First-principles data

compound	space group	system	method	remark	result	expt.
rhombohedral Hf2Zr2C3N	R-3m	biaxially strained by +2.4% in the (0001) plane	PET-OMat-S (machine-learned potential)	-	atomic volume 13.0 Å³/atom	-
trigonal PbSiGe2	P3m1	biaxially strained by +2% in the (0001) plane	PET-OMAD-S (machine-learned potential)	-	E_strain 7.074 meV per atom; average in-plane stress (tensile positive) 2.053 GPa	-
orthorhombic BaBiO2Cl	Cmcm	under biaxial strain of +2% in the (001) plane, other dimensions fixed	PET-OMat-S (machine-learned potential)	without LO-TO splitting	highest-frequency Γ mode without LO–TO splitting 536 cm⁻¹	-
orthorhombic ordered Hf0.25Zr0.75O2	Cmmm	-	DFT-PBEsol	doubtful	directionally averaged hole effective mass (harmonic mean) 0.765 m_e	-
PbRu3O8	Cmmm	-0.5% biaxial strain in the (001) plane	SevenNet-0 (machine-learned potential)	-	atomic volume 11.7 Å³/atom	-
tetragonal lanthanum tantalate	P-4m2	at p = 4 GPa	DFT-PBEsol	-	a 3.583 angstrom; lattice parameter c 5.622 angstrom; mass density 8.829 g/cc; mean nearest-neighbor separation 2.154 angstrom; La-site bond length averaged over the 8 nearest neighbours 2.429 angstrom	-
orthorhombic Pb2SbVO6	Pmm2	-	SCAN	doubtful: it includes the strain energy of another functional's geometry	E_f -1.70 eV/atom	-
hexagonal yttrium orthoaluminate	P6_3/mmc	-2.4% [1-100] uniaxial strain	DFT-PBE	-	calculated E_g^dir 4.122 eV	-
WC-type molybdenum phosphide	-	-2.4% [0001] uniaxial strain	DFT (r2SCAN)	-	electronic density of states near the Fermi level (within about 0.2 eV) 0.412 states/eV per atom; average Fermi velocity 5.937 10⁵ m/s; E_strain 11.32 meV per atom; longitudinal stress in uniaxial tension (+) or compression (−) -10.38 GPa	-
trigonal Hf2MoCN2	P3m1	biaxially strained by -1% in the (0001) plane	DFT-PBEsol	-	electronic density of states near the Fermi level (within about 0.2 eV) 0.343 states/eV per atom; E_strain 3.486 meV per atom; average in-plane stress (tensile positive) -4.720 GPa	-
RbAlPBr	Cc	+1.5% biaxial strain in the (100) plane	DFT (r2SCAN)	-	electron band mass 0.31 m_e	-
orthorhombic Ti2CSi	Pmmn	-	DFT-PBE	-	calculated VBM–CBM gap 0.00 eV	-
polar orthorhombic zirconia	-	biaxially strained by +2% in the (001) plane	LAK	doubtful	electron band mass 2.62 m_e	-
orthorhombic ordered Sc0.5In0.5N	Pmn2_1	+0.8% [001] uniaxial strain	DFT (r2SCAN)	-	atomic volume 15.0 Å³/atom	-
orthorhombic Li2MnF4	Cmmm	biaxially strained by -2% in the (001) plane	DFT-PBEsol	-	longest Li–neighbour distance in the first coordination sphere 1.909 angstrom; lattice strain perpendicular to the (001) planes 1.905 %	-
monoclinic SnZn3O4	Cm	-	DFT-PBEsol	-	mass density 6.026 g/cc; mean nearest-neighbor separation 1.992 angstrom; a 12.24 angstrom; cell length b 3.353 angstrom; lattice parameter c 5.509 angstrom; β (conventional cell) 112.5 °	-
cubic Laves phase LaAl2	Fd-3m	at 1.5 GPa	DFT-PBEsol	-	a 8.008 angstrom; mass density 4.989 g/cc; mean nearest-neighbor separation 2.994 angstrom; minimum first-shell distance around La 3.320 angstrom; longest La–neighbour distance in the first coordination sphere 3.468 angstrom; (V − V_0)/V_0 -1.995 %	LaAl2 (C15 (Cu2Mg type), Fd-3m) at ambient pressure: a = 8.18 Å (diffraction); LaAl2 (Fd-3m) at ambient pressure: density 4.74 g/cm³ (X-ray density)
cubic TiMoMn2	Fm-3m	-	DFT-PBE	-	electronic density of states near the Fermi level (within about 0.2 eV) 0.359 states/eV per atom; average Fermi velocity 3.465 10⁵ m/s; G_Hill 108.6 GPa; Hill-averaged Young's modulus 281.5 GPa; elastic stiffness constant C11 447.1 GPa; elastic stiffness constant C12 121.3 GPa	-
NaLi3C2O6	C2/m	at 12 GPa	DFT-PBE	-	atomic volume 8.5 Å³/atom	-
Sc3BN4	Pm	at 9 GPa	MACE-MPA-0 (machine-learned potential)	-	atomic volume 11.5 Å³/atom	-
AgAuSe	Fddd	-	PET-OMAD-S (machine-learned potential)	-	E_f 0.03 eV/atom	-
KYAg10	P6/mmm	-	PET-OMAD-S (machine-learned potential)	-	G_Hill 30.27 GPa; Hill-averaged Young's modulus 80.49 GPa; elastic stiffness constant C11 115.5 GPa; elastic stiffness constant C12 54.91 GPa; elastic stiffness constant C13 56.90 GPa; elastic stiffness constant C33 143.8 GPa	-
Ba2LuRuO6	Fm-3m	-	MACE-MPA-0 (machine-learned potential)	not the ground state	atomic volume 14.6 Å³/atom	volume 14.15 Å³/atom (diffraction)
monoclinic HfTaMoC3	C2/c	-2% [010] uniaxial strain	PET-MAD-S 1.6 (machine-learned potential)	-	E_strain 4.243 meV per atom; longitudinal stress in uniaxial tension (+) or compression (−) -6.092 GPa	-
rutile VO2	P42/mnm	-	r2SCAN+D3(BJ)-ATM	-	G_Hill 123.3 GPa; Hill-averaged Young's modulus 316.4 GPa; elastic stiffness constant C11 324.9 GPa; elastic stiffness constant C12 237.6 GPa; elastic stiffness constant C13 148.4 GPa; elastic stiffness constant C33 470.4 GPa	-
tetragonal BiAsS4	I4_1/a	-	HSE06@PBE	-	calculated VBM–CBM gap 0.92 eV	-
ordered W0.5Mo0.5Se0.5STe0.5	-	two-dimensional crystal	DFT-PBEsol	-	a 3.264 angstrom; cell length b 5.632 angstrom; mean nearest-neighbor separation 2.468 angstrom; z_max − z_min of the atomic positions 3.438 angstrom; minimum first-shell distance around S 2.393 angstrom; longest S–neighbour distance in the first coordination sphere 2.418 angstrom	-
PbCdSeTe	R3m	-1.5% uniaxial strain along [11-20]	SevenNet-0 (machine-learned potential)	-	atomic volume 29.0 Å³/atom	-
monoclinic InAlSe3	Cm	-	PBE+D3(BJ)	-	mass density 5.279 g/cc; mean nearest-neighbor separation 2.533 angstrom; a 6.630 angstrom; cell length b 3.828 angstrom; lattice parameter c 9.389 angstrom; β (conventional cell) 90.01 °	-
monoclinic ordered Ge0.5Si0.5O2	Cc	biaxially strained by +1.6% in the (001) plane	revPBE	-	atomic volume 16.1 Å³/atom	-
monoclinic ordered Sc0.6Ga0.4N	C2/m	-	DFT-PBEsol	-	directionally averaged hole effective mass (harmonic mean) 0.435 m_e	-
monoclinic HfPtS4	P2/m	biaxially strained by +2.4% in the (100) plane	PET-OMat-S+D3(BJ) (machine-learned potential)	-	E_strain 9.832 meV per atom; average in-plane stress (tensile positive) 3.164 GPa	-